* dwornikite (NiSO4·H2O): RPBE volume per atom 10.5 Å3/atom; vs observed: volume 9.50 Å³/atom (diffraction)
* rock-salt MnO [Fm-3m]: LDA highest vibrational frequency at Γ including longitudinal-transverse optical splitting 412 1/cm, zone-centre longitudinal optic mode frequency 412 1/cm; vs observed: zone-centre LO phonon 550 cm⁻¹ (rocksalt, 298 K, IR reflectance)